Zn2RbCsSb2 (P-3m1) by r²SCAN+rVV10 → enthalpy of formation -0.5 eV atom⁻¹
PdPtZn2 (Fm-3m) by DFT (r2SCAN) → 4d-projected electron count per Pd site in the occupied bands 9.6, occupied Pd 4d band centre relative to EF -3.35 eV, 5d-projected electron count per Pt site in the occupied bands 9.4, occupied Pt 5d band centre relative to EF -3.54 eV, 3d-projected electron count per Zn site in the occupied bands 10, occupied Zn 3d band centre relative to EF -7.55 eV
Al2Zn3 (R-3m) by DFT (r2SCAN) → smallest zinc–zinc separation d_min 2.71 Å, smallest aluminum–aluminum separation d_min 2.78 Å
CsCl-type cesium fluoride by hybrid DFT (HSE06) → calculated bandgap energy 8.0 eV; vs lab value: CsF (Fm-3m): band gap = 9.9 eV